DFT results

barium gadolinium indium telluride (Ba2GdInTe5) in Cmc21 by HSE06, corrected for spin-orbit coupling → formation energy per atom -1.5 eV/atom
V2AlC MAX phase by DFT (PBE) → bulk modulus B 172 GPa; vs experiment: bulk modulus 201 GPa (powder, synchrotron X-ray diffraction in diamond-anvil cell)